When unstrained PtV (P4/mmm) is measured, the volume is 14.08 Å³/atom (diffraction). According to LDA, B19 PtV (space group Pmma, No. 51) (+2.4% uniaxial strain along [100]) has a mean atomic volume of 14 A^3/atom.
According to LAK, LaY2RhPd2In3 (space group Amm2) has a mean atomic volume of 24 A^3/atom.